Simulation summary

According to HSE06+BSE, monoclinic CaV2O6 (calcium metavanadate) (C2/m) (uniaxial [001] strain of -1%) has an exciton binding energy (lowest direct state) of 1.800 eV, an E_opt (first bright exciton) of 2.703 eV and an index of refraction at 589 nm (excitons included) of 2.130.
At the PET-OMat-S (machine-learned potential) level, orthorhombic NbW2Mo9 (Immm) ((010) in-plane biaxial strain of +0.75%) shows an atomic volume of 16.2 Å³/atom.
According to hybrid DFT (HSE06), rhombohedral Al5As3Bi2 (R3m) has an electron effective mass m* of 0.09 m_e.
According to PBEsol+SOC, Cd5NiO6 (C2/m) has a magnetization M of 0.17 μB/atom.
According to hybrid DFT (HSE06), orthorhombic TiTaCSi (Pmm2) has an atomic volume of 13.8 Å³/atom.
According to HISS, tetragonal Ga6P3As2Sb (P-4m2) has a calculated energy gap of 1.70 eV.
At the PBEsol+DMFT level, trigonal Co2Ga3 (P-3m1) shows a largest lasting magnetic moment of any d shell in the paramagnetic regime of 0.211 Bohr magnetons, a largest instantaneous d-shell moment m_inst of 1.385 Bohr magnetons and a quasiparticle mass enhancement of 1.410.
According to hybrid DFT (HSE06), ScNiGe (P63mc) (on the lattice of ScNiSn) has an electronic density of states near the Fermi level (within about 0.2 eV) of 0.745 states/eV per atom.
At the SCAN level, Pd2AuGaSn (P3m1) (remark: doubtful: it includes the strain energy of another functional's geometry) shows a heat of formation of -0.33 eV/atom.
At the DFT (LDA) level, tetragonal Fe2CrCSn (P4/mmm) (uniaxial [001] strain of -1.5%) (remark: doubtful: the cells may be in different spin or electronic states, so their differences needn't come from the stated change) shows an electronic density of states near the Fermi level (within about 0.2 eV) of 0.753 states/eV per atom, a spin polarization around the Fermi energy of -46.02 % and a highest spin magnetic moment among all atomic sites of 1.773 Bohr magnetons.
According to DFT (r2SCAN), orthorhombic Ta2ZrMoP4 (Pmm2) (in the Ta2NbMoP4 lattice) has an electronic density of states near the Fermi level (within about 0.2 eV) of 0.228 states/eV per atom.
According to SevenNet-0 (machine-learned potential), trigonal CaScCu2Ga2 (P-3m1) has a C44 of 16.11 GPa, a Poisson's ratio (Hill) of 0.336, a polycrystalline P-wave velocity of 4.081 km/s, a polycrystalline shear wave velocity of 2.031 km/s and a Debye temperature ΘD from the average sound velocity of 254.8 K.
According to hybrid DFT (HSE06), trigonal LaAlSn2 (P-3m1) has a heat of formation of -0.45 eV/atom.
At the DFT (r2SCAN) level, monoclinic ordered GaP0.5Sb0.5 (Cm) (in the Ga2AsSb lattice) shows an average distance from each atom to its closest neighbor of 2.482 Å and an average P-site bond length (4 nearest neighbors) of 2.453 Å.
According to hybrid DFT (HSE06), orthorhombic ordered NiMo0.5W0.5Ge2Si2 (C222) has an electronic density of states near the Fermi level (within about 0.4 eV) of 0.401 states/eV per atom.
At the rVV10 level, WCl6 (R-3) (at 2 GPa) (remark: without LO-TO splitting) shows an ω_max(Γ) of 397 cm-1. Experimentally, WCl6 (R-3) at ambient pressure has a highest zone-centre phonon of 409 cm⁻¹ (powder, 295 K, FT-Raman).
According to BEEF-vdW, tetragonal Zr4PdAu (P4/mmm) has a lowest q = 0 optical phonon frequency ν_opt (minus sign if imaginary) of 62.93 cm-1.
At the HISS level, orthorhombic Y2IrSi (Amm2) shows an atomic volume of 22.0 Å³/atom.
At the DFT (LDA) level, MnP-type nickel germanide shows an electronic density of states near the Fermi level (within about 0.2 eV) of 0.331 states/eV per atom.
According to optB88-vdW, monoclinic TaAu (P21/m) (in the VAu lattice) has a mean Fermi speed of 5.239 10⁵ m/s.
At the SevenNet-l3i5 (machine-learned potential) level, rhombohedral V2WTa2 (R-3m) shows a bulk modulus K of 224 GPa.
At the HSE12s level, Cr6PdPtN2 (Fm-3m) (+6.75% shear strain between [001] and [110]) shows an electronic density of states near the Fermi level (within about 0.2 eV) of 0.333 states/eV per atom, a spin polarization around the Fermi energy of 20.98 % and a highest spin magnetic moment among all atomic sites of 3.011 Bohr magnetons.
At the DFT (r2SCAN) level, bixbyite In2O3 (Ia-3) (remark: without LO-TO splitting) shows an ω_max(Γ) of 620 cm-1. In experiments on it, the highest zone-centre phonon is 636 cm⁻¹ (at 10 K, by Raman spectroscopy, on a single crystal).
At the hybrid DFT (HSE06) level, tetragonal YRh2Sn (I4/mmm) (+3% shear deformation between [110] and [001]) shows a calculated energy gap of 0.00 eV.